{"formula": "SrCuCrF₆", "sg": "P3̄1c", "xc": "r2SCAN+U", "remark": "the magnetic order is undecided", "total magnetic moment per atom [μB per atom]": 0.3}
{"formula": "Cs₂GeSi", "sg": "P23", "xc": "r2SCAN", "calculated band gap [eV]": 1.8}
{"formula": "Cs₅Se₂I", "sg": "I4/mcm", "xc": "r2SCAN", "calculated band gap [eV]": 2.0}
{"formula": "Ti4Mn4N", "sg": "R-3m", "case": "temperature: 300", "xc": "Boltzmann equation in PET-OMat, on a structure that the potential relaxed and DFT didn't", "remark": "without scattering by electrons or spins; metallic, and in good metals electrons carry most of the heat; the lattice part leaves out scattering by electrons, so may be too high", "b-axis lattice thermal conductivity at 300 K (machine-learned interatomic potential, phonon BTE) [W m⁻¹ K⁻¹]": 16.26, "κ_L,c(300 K) from MLIP + phonon BTE [W m⁻¹ K⁻¹]": 19.03}
{"formula": "CoIrO3", "sg": "C2/m", "xc": "r2SCAN+U", "E_f [eV per atom]": -1.0}
{"formula": "MnRu3Si6", "sg": "P-4c2", "case": "double counting: fixed, bands: r2scan, kelvin: 600", "xc": "r2SCAN+DMFT at 600 K with a fixed double counting", "magnetic-ion share of the DMFT DOS at the gap edge where that share is smaller (0 if gapless or if a wide band sets the gap) [%]": 0.00}
{"formula": "CoMnFeCrN₄", "sg": "Pmma", "xc": "r2SCAN", "E_f [eV per atom]": -0.3}
{"formula": "NaCrTe₂", "sg": "P6₃/mmc", "xc": "r2SCAN", "shear modulus [GPa]": 19, "Young's modulus of elasticity [GPa]": 48}
{"formula": "Na₂RuO₄", "sg": "Fddd", "xc": "r2SCAN", "maximum local magnetic moment [Bohr magnetons]": 0.81, "μ_0M [T]": 0.00, "magnetic energy difference ΔE = E_other − E_FM (lowest-energy other order) [meV per magnetic atom]": -7}
{"formula": "Ti2MnFeRu4", "sg": "P4/mmm", "xc": "r2SCAN", "maximum local magnetic moment [Bohr magnetons]": 3.49, "μ_0M [T]": 0.79, "absolute DOS spin polarization at E_F [%]": 57, "magnetic energy difference ΔE = E_other − E_FM (lowest-energy other order) [meV per magnetic atom]": 21}
{"formula": "Ti2TcO6", "sg": "P2/m", "case": "(001) surface", "xc": "r2SCAN", "valence band maximum below the vacuum level [eV]": 6.3}
{"formula": "YCuS₂", "sg": "P2₁/c", "case": "(102) face", "xc": "r2SCAN", "E_surf [J m-2]": 0.5}
{"formula": "FeCuAsI", "sg": "Cm", "xc": "r2SCAN+rVV10", "calculated band gap [eV]": 0.2}
{"formula": "Ba₃SrCa₄Si₄", "sg": "Pm", "xc": "r2SCAN", "ρ [g cm⁻³]": 3.30, "decomposition energy (negative if stable) [meV per atom]": 4, "cohesive energy per atom [eV per atom]": 3.44}
{"formula": "NbV2O6", "sg": "P21/c", "xc": "r2SCAN+U", "volume [Å³/atom]": 11}
{"formula": "InSb", "sg": "R3̄m", "experiment": "InSb (F-43m): volume = 34.12 Å³/atom (diffraction)", "xc": "r2SCAN+rVV10", "volume [Å³/atom]": 35}
{"formula": "LaGa2P3", "sg": "Imm2", "xc": "r2SCAN+rVV10", "calculated E_g^dir [eV]": 1.03}
{"formula": "Zr₂IrSn", "sg": "Fm3̄m", "xc": "r2SCAN", "E_f [eV per atom]": -0.4}
{"formula": "CaHf₅Pd", "sg": "C2/m", "xc": "r2SCAN", "E_f [eV per atom]": -0.2}
{"formula": "LiCdBi", "sg": "Pnma", "xc": "HSE06 with spin-orbit coupling", "energy gap E_g from HSE06 with spin-orbit interaction [eV]": 0.00, "signed inversion gap at the HSE06 level (positive if normal, negative if inverted) [eV]": -0.67}
{"formula": "Ac₂Zn₃P₄", "sg": "Pmn2₁", "case": "no spin", "xc": "r2SCAN+rVV10", "E_f [eV per atom]": -1.0}
{"formula": "Ge3MoO6", "sg": "P-1", "xc": "r2SCAN+U+rVV10", "ρ [g cm⁻³]": 5.49, "decomposition energy (negative if stable) [meV per atom]": 89}
{"formula": "Mn₂SiO₆", "sg": "P4₂/mnm", "xc": "r2SCAN+U", "ρ [g cm⁻³]": 4.94, "decomposition energy (negative if stable) [meV per atom]": 53}
{"formula": "LiBaB₈", "sg": "P4mm", "xc": "r2SCAN", "shear modulus [GPa]": 127, "Young's modulus of elasticity [GPa]": 295}